DFT results

With r2SCAN+rVV10, we obtain for Sr3TiO5 in I4/mcm a cell volume per atom of 14.9 A^3/atom. With r2SCAN+rVV10, we obtain for Sc3SnN in Pm-3m a cell volume per atom of 17.4 A^3/atom. With r2SCAN+rVV10, we obtain for PtGa₁₅Ge₄Sb₈Te₄ in #8 a cell volume per atom of 27.1 A^3/atom. With r2SCANh, we obtain for ordered ZnGe₀.₈₇₅Si₀.₁₂₅TeO₆ in #149 a cell volume per atom of 10.6 A^3/atom. With DFT (r2SCAN), we obtain for LaPt₂Si₂ in #139 a cell volume per atom of 18.4 A^3/atom. Experimentally, GdVO4 (I41/amd) has a volume of 13.86 Å³/atom (293 K, diffraction). Calculations on GdVO4 in I41/amd with hybrid DFT (HSE06) yield a cell volume per atom of 13.7 A^3/atom. Calculations on La9Ni5O19 in Fmm2 with DFT (r2SCAN) yield a cell volume per atom of 14.2 A^3/atom. With r2SCAN+rVV10, we obtain for Cd₂ZnTe₂Se in #44 a cell volume per atom of 30.1 A^3/atom. Calculations on SrCu₂SiS₄ in #152 with hybrid DFT (HSE06) yield a cell volume per atom of 20.3 A^3/atom. Calculations on Ba₇MgAs₁₆S₃₂ in #1 with HSEsol yield a cell volume per atom of 26.2 A^3/atom. With DFT (r2SCAN), we obtain for Zr3TiFe8 in R3m a cell volume per atom of 14.5 A^3/atom. With r2SCAN+rVV10, we obtain for lithium tetrafluoroantimonate in #19 (no spin) a cell volume per atom of 13.1 A^3/atom.